First-principles data

We ran GGA-PBE on LaScTa2O8 (space group Cm) and found that its lattice parameter a is 15.26 angstrom, its cell parameter along the b axis is 3.925 angstrom and its lattice parameter c is 5.585 angstrom.
When a (110) slab of ZrCoBi (space group F-43m) (6.5 Å thick film) is calculated with SevenNet-0 (machine-learned potential), the γ_surf is 1.1 J/m².
We ran GGA-PBEsol on a (10-10) slab of w-boron nitride (space group P6_3mc) (11.0 Å thick film) and found that its conduction band minimum below the vacuum level is 2.7 eV. In the lab, BN (cubic, F-43m) shows an electron affinity of -0.3 eV.
We ran GGA-PBEsol on the (11-20) surface of In5P2As3 (space group R3m) (4.2 Å film) and found that its calculated bandgap energy is 1.6 eV. As measured, In5P2As3 (alloy, F-43m) has a band gap of 0.79 eV (film, 77 K, photoluminescence).
When a (10-10) slab of Sc2InN3 (space group P-3m1) (8.4 Å thick film) is calculated with GGA-PBE, the valence band maximum below the vacuum level is 3.7 eV.
When a freestanding sheet of Ba3CaBi4S8F4 is calculated with PET-OMat-S+D3(BJ) (machine-learned potential) (remark: doubtful: the cell and its end members may not have kept one structure), the mixing energy relative to isostructural CaBiS2F and BaBiS2F sheets is 8.796 meV per atom.
When PtCoCu6 (space group P4/mmm) is calculated with PET-OMat-S (machine-learned potential), the average volume per atom is 12 Å^3/atom.
When a (100) slab of Mn2AlSb (space group P2_1) (14.8 Å thick film) is calculated with r²SCAN (remark: doubtful: it includes the strain energy of another functional's geometry), the γ_surf is 0.5 J/m².
When NbMoPd2Si2 (space group Pmn2_1) is calculated with GGA-PBE, the lattice parameter a is 3.718 angstrom, the cell parameter along the b axis is 6.452 angstrom and the lattice parameter c is 7.483 angstrom.
When the point defect Si_Ge (site 1 of 2) in ST12 germanium (1/24 substitution) is calculated with GGA-PBE (remark: doubtful), the ΔE_sub is 0.2 eV.
When Hf2SiGeO8 (space group P-1) is calculated with r²SCAN, the calculated bandgap energy is 3.5 eV.
When Hf4CN3 (space group Pm-3m) is calculated with CHGNet 0.3.0 (machine-learned potential), the GH is 65.51 GPa, the isotropic Young's modulus in the Voigt–Reuss–Hill (VRH) scheme is 181.2 GPa, the mixing enthalpy with respect to Fm-3m HfC and Fm-3m HfN is -58.71 meV per atom, the Poisson's ratio νH in the Hill approximation is 0.383, the polycrystalline longitudinal sound velocity is 5.071 km/s and the shear sound speed (polycrystalline) is 2.209 km/s.
We ran r²SCAN on Mg3SnPb2S3Se3 (space group Cm) and found that its direction-averaged hole mass mh (harmonic mean) is 0.313 m_0.
When the point defect Ge_Si in 3C-silicon carbide (space group F-43m) (1/16 substitution) is calculated with HSE06@PBE, the calculated largest spacing between adjacent energy levels near the Fermi level is 2.282 eV and the calculated HOMO-LUMO energy gap ΔEHL is 2.282 eV. As measured, undoped SiC (3C, F-43m) has a band gap of 2.36 eV (300 K).
We ran SevenNet-l3i5 (machine-learned potential) on ZrTi4N5 (space group Immm) and found that its E_form is -1.7 eV per atom.
We ran GGA-PBE on a (100) slab of ZrTiPt2Si2 (space group Pmn2_1) (3.9 Å thick film) and found that its WF is 4.3 eV.
When Ti2CoAl3 (space group Pmm2) is calculated with GGA-PBEsol, the E_form is -0.4 eV per atom.
We ran GGA-PBEsol on a (100) slab of TaWGe2Si2 (thickness ≈ 8 Å, indices referred to the ordered cell, C substituted for the outermost Ge) and found that its N(E) within ~0.2 eV of EF is 0.528 states/eV per atom.
When AsP (space group R3m) is calculated with MACE-MPA-0+D3(BJ) (machine-learned potential) (remark: doubtful: it relaxed to a cell whose proportions differ from the given one's by over 8%), the E_form is 0.1 eV per atom.
When L11 PtCo is calculated with MEAM (force field), the average volume per atom is 14 Å^3/atom. Measurements on PtCo (P4/mmm) find a volume of 13.34 Å³/atom (diffraction).
When the (010) surface of PdSe2 (space group Pa-3) (12.7 Å film) is calculated with r²SCAN, the γ_surf is 0.3 J/m².
We ran DFT-LDA on Pd2Pt2SiGe3 (space group I4mm) (remark: doubtful: it includes the strain energy of another functional's geometry) and found that its E_form is -0.5 eV per atom.
We ran GGA-PBEsol on AlIn3PAs3 (space group Amm2) and found that its average volume per atom is 26 Å^3/atom.
We ran GGA-PBEsol on Al2AsBi (space group R3m) and found that its average volume per atom is 28 Å^3/atom.
When a freestanding sheet of MoReS4 (space group Cm) (1 monolayer) is calculated with PBE+D3(BJ), the average nearest-neighbour interatomic distance is 2.389 angstrom, the thickness t measured between outermost atomic centres is 3.310 angstrom, the lattice parameter a is 3.097 angstrom and the cell parameter along the b axis is 5.488 angstrom.
We ran r²SCAN on the neutral point defect N_i in φ-AgIn2 (supercell of 24 atoms) and found that its N(E) within ~0.4 eV of EF is 0.373 states/eV per atom.
We ran DFT-LDA on a (110) slab of rock-salt strontia (space group Fm-3m) (9.1 Å thick film) and found that its conduction band minimum below the vacuum level is 1.7 eV. As measured, SrO (Fm-3m) has an electron affinity of 1 eV.
We ran GGA-PBE on ScBiSb2Se3Te3 (space group Pm) and found that its average volume per atom is 32 Å^3/atom.
We ran GGA-PBE on the (110) surface of MgPb4SnS6 (space group P2/m) (10.8 Å film) and found that its γ_surf is 0.3 J/m².
We ran vdW-DF2 on a (110) slab of pyrite iridium dioxide (5.2 Å thick film) (remark: doubtful: the cells may differ in a second way, such as a distortion that only some of them made, so their differences needn't come from the stated change) and found that its WF is 5.5 eV.
When LiGd3Ag4 (space group Im-3m) is calculated with PET-OMat-S (machine-learned potential) (remark: doubtful: the cell and its end members may not have kept one structure), the mixing enthalpy with respect to Pm-3m GdAg and Pm-3m LiAg is 55.04 meV per atom.
We ran PBEsol+D3 on a sheet of Sn3Se2S4 (space group P-1) (1 layer) and found that its direction-averaged hole mass mh (harmonic mean) is 0.426 m_0.